DFT results

DFT-PBE gives Ca3Hg3As2P [P-6] a formation enthalpy of -0.59 eV per atom. MACE-MPA-0 (machine-learned potential) predicts that Cu₃Co [Cmcm, No. 63] (remark: without LO-TO splitting) has a top zone-centre optical mode of 240 cm^-1. DFT (LDA) predicts that ScInO3 [R3c] (remark: without LO-TO splitting) has a top zone-centre optical mode of 643 cm^-1. DFT-PBEsol predicts that the (11-20) surface of Zn3STe2 [P3m1] (8.3 Å film) has an E_vac − E_VBM of 5.40 eV. hybrid DFT (HSE06) predicts that the neutral Cs vacancy (VCs) in caesium calcium hydride [R3̄m, No. 166] (45-atom supercell, -1% in-plane biaxial strain, (111)-oriented in the ordered crystal's frame) (remark: doubtful) has a net spin magnetisation per cell of 1 μB. SevenNet-0 (machine-learned potential) predicts that YNbO4 [P21] has a B0 of 142 GPa. DFT-PBEsol gives neutral Ga on the Al site (GaAl) in AlGaSc₂N₄ [I4̄, No. 82] (32-site supercell) an average outward breathing displacement of the defect's nearest neighbours of 0.051 Å and a maximum host-atom displacement Δr_max of 0.052 Å. HSE06@PBE gives the AlInPSb(112̄0) surface [R3m, No. 160] (4.3 Å thin film) a calculated lowest direct bandgap of 2.436 eV. AM05 gives the fluorite-type cobalt disilicide(111) surface (15.4 Å thin film) a density of states within about 0.2 eV of the Fermi energy of 0.454 states/eV per atom. DFT (LDA) predicts that the (0001) surface of Fe3Sn [P63/mmc] (8.5 Å film) has a density of states within about 0.2 eV of the Fermi energy of 0.764 states/eV per atom, a spin polarisation near the Fermi level of -28.28 % and a maximum site-projected spin moment of 2.226 μB. DFT-PBEsol gives the (001) surface of RuPt4 [Immm] (20.7 Å film) a surface energy σ of 2.10 J/m². MACE-MPA-0 (machine-learned potential) predicts that NbTa₂TiC₄ [Cmmm, No. 65] has a formation enthalpy of -0.72 eV per atom. EAM (force field) gives the Al₂Co(112̄0) surface [P3̄m1, No. 164] (6.9 Å thin film) a surface energy σ of 1.32 J/m². DFT (r2SCAN) gives Sb at the Te position (SbTe) in a sheet of indium(II) telluride (substituted fraction x = 1/18) an E_vac − E_VBM of 5.47 eV. DFT-PBE predicts that the C14 Laves phase Co₂Ta(101̄0) surface (8.3 Å thin film) has a mean nearest-neighbour distance of 2.442 Å, a slab thickness d between the centres of the outermost atoms of 6.983 Å and a shortest nearest-neighbor distance of 2.242 Å. MACE-MPA-0+D3(BJ) (machine-learned potential) predicts that MoWSe₄ [P6̄m2, No. 187] has a G_VRH of 37.89 GPa, a polycrystalline Young's modulus (Hill) of 94.30 GPa, an elastic modulus C11 of 188.8 GPa, an elastic modulus C12 of 32.60 GPa, an elastic modulus C13 of 20.03 GPa and an elastic modulus C33 of 79.52 GPa. GFN1-xTB (tight binding) gives gallium(III) arsenide a G_VRH of 26.64 GPa, a polycrystalline Young's modulus (Hill) of 69.07 GPa, an elastic modulus C11 of 82.56 GPa, an elastic modulus C12 of 43.42 GPa, an elastic modulus C44 of 32.76 GPa and a ν_VRH of 0.296. In experiments on it, the shear modulus is 46.6 GPa, the Young's modulus is 119 GPa (single crystal), the C11 is 118.77 GPa (zincblende, single crystal, 298 K, adiabatic), the C12 is 53.8 GPa (zincblende, 300 K, recommended value), the C44 is 59.4 GPa (zinc blende) and the Poisson's ratio is 0.244 (isotropic average of measured elastic constants). r2SCAN+rVV10 gives hcp Mg [P63/mmc] a cell volume per atom of 22.3 Å^3/atom. Experiment gives it a volume of 23.24 Å³/atom (diffraction). DFT-PBEsol gives the TiHfN₂(112̄0) surface [P6̄m2, No. 187] (6.1 Å thin film) a mean nearest-neighbour distance of 2.031 Å, a slab thickness d between the centres of the outermost atoms of 4.574 Å and a shortest nearest-neighbor distance of 1.950 Å. AM05 gives CdYKAs₂ [Cmc2₁, No. 36] (remark: doubtful: it includes the strain energy of another functional's geometry) a formation enthalpy of -0.74 eV per atom. revPBE predicts that the IrRhO₄(100) surface [Cmmm, No. 65] (12.8 Å thin film) has an electron work function of 6.21 eV. PET-OMat-S (machine-learned potential) predicts that N substituting for C (3-fold site) in SnSi2CGe2 [P1] (1 in 6) has a substitution energy of -1.23 eV. DFT-PBE predicts that Al at the Si position (AlSi) (4-fold site) in Sn₂GeSi₃N₈ [Imm2, No. 44] (substituted fraction x = 1/6) has a calculated largest eigenvalue gap in the neighborhood of the Fermi level of 1.221 eV and a calculated HOMO-LUMO gap of 0.000 eV. DFT-PBEsol gives Na2MnTa3O8 [R3m] a density of states within about 0.4 eV of the Fermi energy of 0.266 states/eV per atom, a spin polarisation near the Fermi level of -4.11 % and a maximum site-projected spin moment of 4.082 μB. DFT (r2SCAN) gives the Ti₂CN(112̄0) surface [R3̄m, No. 166] (4.5 Å thin film) (remark: doubtful: the k-mesh, or the interpolation on it, may be too coarse) a density of states within about 0.2 eV of the Fermi energy of 0.395 states/eV per atom. MACE-MPA-0 (machine-learned potential) predicts that In3GaAl2As2Sb4 [Cm] has a B0 of 48 GPa. DFT (LDA) predicts that neutral H at an interstitial site (Hᵢ) in InPS₄ [I4̄, No. 82] (30-site supercell) (remark: doubtful) has a net spin magnetisation per cell of 0.000 μB and a maximum site-projected spin moment of 0.000 μB. DFT-PBE gives LaB2O4Br [P-1] a calculated bandgap of 3.41 eV. r2SCAN+SOC gives B substituting for C (site 4 of 4) in Sn2Si3C4Ge [Cm] (1 in 12) (remark: doubtful: it includes the strain energy of another functional's geometry) a substitution energy of -0.35 eV. DFT-PBEsol predicts that the Al₂RhLi(110) surface [Fm3̄m, No. 225] (6.4 Å thin film) has a calculated bandgap of 0.00 eV. DFT-PBE predicts that Al substituting for Ge in TiGeSi [F222] (1 in 12) has a substitution energy of 0.03 eV. DFT-PBEsol predicts that Sc2Y [R-3m] has a cell volume per atom of 25.8 Å^3/atom.